## La2Co2NiPtAs4 [C222, orthorhombic]
HSE06 hybrid DFT results
remark: doubtful
volume: 18 Å³/atom

## KAg2SbSe4 [I-42m, tetragonal], -0.5% (100) biaxial strain
HISS results
volume: 29 Å³/atom

## GaAl2P3 [Imm2]
MACE-MPA-0 (machine-learned potential) results
volume: 21 Å³/atom

## NaAlSiSe4 [I-4, tetragonal]
HSE06 hybrid DFT results
volume: 27 Å³/atom

## germanium disulfide [I41/amd, tetragonal]
r2SCAN meta-GGA results
volume: 21 Å³/atom
experimental value: GeS2 (I-42d): volume 22.88 Å³/atom (diffraction)

## indium(I) sulfide [R-3m, rhombohedral]
BLYP results
remark: doubtful: it relaxed to a cell whose proportions differ from the given one's by over 8%
volume: 35 Å³/atom

## LaAuNiZn [R3m, rhombohedral]
TM results
volume: 20 Å³/atom

## Au2SnCuIn2 [P-4m2, tetragonal]
DFT (PBEsol) results
volume: 22 Å³/atom

## KTlSn2Br6 [R3, rhombohedral]
MACE-MPA-0 (machine-learned potential) results
volume: 41 Å³/atom

## brownmillerite Sr2In2O5 [Ima2, orthorhombic], [100] axis strained uniaxially by +0.8%
SG4 results
volume: 16 Å³/atom
experimental value: unstrained Sr2In2O5 (Ima2): volume 15.46 Å³/atom (diffraction)

## NbMo2 [Fmmm]
PET-OMAD-S (machine-learned potential) results
volume: 16 Å³/atom

## Nb6RhNi [Pm-3]
DFT (PBEsol) results
volume: 16 Å³/atom

## Fe5Al3 [Im-3m]
HSE06 hybrid DFT results
volume: 13 Å³/atom

## TiTa3Si2 [Fmm2, orthorhombic], +1.5% (001) biaxial strain
PET-OMat-S (machine-learned potential) results
volume: 16 Å³/atom

## CsIF [I4/mmm, tetragonal]
r2SCAN meta-GGA results
volume: 34 Å³/atom

## Mn5Ga [Cmmm, orthorhombic]
DFT (PBEsol) results
volume: 11 Å³/atom